{"formula": "InPSe2Zn2", "sg": "R3m, rhombohedral", "xc": "r2SCAN+rVV10", "computed VBM–CBM gap [eV]": 1.4}
{"formula": "InSiTe3", "sg": "R-3", "xc": "HSE06+D3", "computed VBM–CBM gap [eV]": 1.2}
{"formula": "Al9P9PbS36Te2", "sg": "P1, triclinic", "xc": "HSE06 hybrid DFT", "computed VBM–CBM gap [eV]": 1.6}
{"formula": "zinc-blende lutetium nitride", "experiment": "LuN (rock-salt, Fm-3m): band gap = 1.55 eV", "xc": "HSE06 hybrid DFT", "computed VBM–CBM gap [eV]": 3.2}
{"formula": "zirconium germanate (ZrGeO4)", "sg": "Cmmm, orthorhombic", "xc": "HSE06 hybrid DFT", "computed VBM–CBM gap [eV]": 3.1}
{"formula": "B2GeMgO6", "sg": "R-3, rhombohedral", "xc": "HSE06 hybrid DFT", "computed VBM–CBM gap [eV]": 6.6}
{"formula": "Mn3SbN", "sg": "P-4m2", "xc": "r2SCAN meta-GGA", "computed VBM–CBM gap [eV]": 0.0}
{"formula": "CuLuO2", "sg": "R-3m, rhombohedral", "xc": "DD-r2SCANH with spin-orbit coupling", "computed VBM–CBM gap [eV]": 4.5}
{"formula": "In2SeSi", "sg": "I-42d, tetragonal", "xc": "HSE06 hybrid DFT", "computed VBM–CBM gap [eV]": 1.0}
{"formula": "CsCuO", "sg": "I4_1/acd, tetragonal", "xc": "r2SCAN+U", "computed VBM–CBM gap [eV]": 2.3}
{"formula": "SiP2S", "sg": "Pmmn", "xc": "HSE06 hybrid DFT", "computed VBM–CBM gap [eV]": 0.6}
{"formula": "BaSrLa4Be2O10", "sg": "P21", "xc": "HSE06 hybrid DFT", "computed VBM–CBM gap [eV]": 5.3}
{"formula": "GaSbTe3Zn3", "sg": "Pmm2, orthorhombic", "xc": "HSE06 hybrid DFT", "computed VBM–CBM gap [eV]": 1.6}
{"formula": "AsGaSeSi", "sg": "R3m, rhombohedral", "xc": "DD-r2SCANH with spin-orbit coupling", "computed VBM–CBM gap [eV]": 1.6}
{"formula": "potassium ditelluride (K2Te2)", "sg": "Pbam, orthorhombic", "xc": "r2SCAN+rVV10", "computed VBM–CBM gap [eV]": 1.0}
{"formula": "LiCu2VSe4", "sg": "P-42m", "case": "start: r²SCAN", "xc": "GW (G0W0@r2SCAN)", "computed VBM–CBM gap [eV]": 1.5}
{"formula": "K4ZnBi2", "sg": "R-3m", "xc": "HSE06+D3", "computed VBM–CBM gap [eV]": 1.1}
{"formula": "Be2C9Si8", "sg": "P-4m2, tetragonal", "xc": "HSE06 hybrid DFT", "computed VBM–CBM gap [eV]": 1.1}
{"formula": "Pt2HfO6", "sg": "P-31m", "xc": "HSE06 hybrid DFT", "computed VBM–CBM gap [eV]": 3.3}
{"formula": "In2Al3As5", "sg": "I-4m2", "xc": "r2SCANh", "computed VBM–CBM gap [eV]": 1.8}
{"formula": "Al4MgP6Si", "sg": "C222, orthorhombic", "xc": "HSE06 hybrid DFT", "computed VBM–CBM gap [eV]": 2.2}
{"formula": "O6RuY3", "sg": "R-3, rhombohedral", "xc": "HSE06 hybrid DFT", "computed VBM–CBM gap [eV]": 2.2}
{"formula": "CdSi7P2", "sg": "I-4m2", "xc": "TASK", "computed VBM–CBM gap [eV]": 0.5}
{"formula": "TaOBr3", "sg": "C2/m", "xc": "HSE06 hybrid DFT", "computed VBM–CBM gap [eV]": 3.4}
{"formula": "Ir3Pa3Sb4", "sg": "I-43d, cubic", "xc": "HSE06 hybrid DFT", "computed VBM–CBM gap [eV]": 1.0}
{"formula": "B2CaGaHO6", "sg": "Pna2_1, orthorhombic", "xc": "HSE06 hybrid DFT", "computed VBM–CBM gap [eV]": 6.2}
{"formula": "silicon-III", "experiment": "band gap = 0.03 eV (BC8, direct)", "xc": "r2SCAN meta-GGA", "computed VBM–CBM gap [eV]": 0.0}
{"formula": "4H-silicon carbide", "experiment": "band gap = 3.23 eV (4H, 300 K)", "xc": "HSE06 hybrid DFT", "computed VBM–CBM gap [eV]": 3.1}
{"formula": "Al14GeTa2Zn3", "sg": "I4/mmm, tetragonal", "xc": "r2SCAN meta-GGA", "computed VBM–CBM gap [eV]": 0.0}
{"formula": "ClCsI2", "sg": "P6_3/mmc, hexagonal", "xc": "HSE06+D3", "computed VBM–CBM gap [eV]": 2.1}
{"formula": "silver chromium thiophosphate (AgCrP2S6)", "sg": "P-31c, trigonal", "experiment": "AgCrP2S6 (P2/c): optical gap = 1.32 eV (300 K, absorption onset from transmission and reflection)", "xc": "HSE06 hybrid DFT", "computed VBM–CBM gap [eV]": 1.9}
{"formula": "Sc6C2O2N", "sg": "C2/m", "xc": "DFT (PBEsol)", "computed VBM–CBM gap [eV]": 0.0}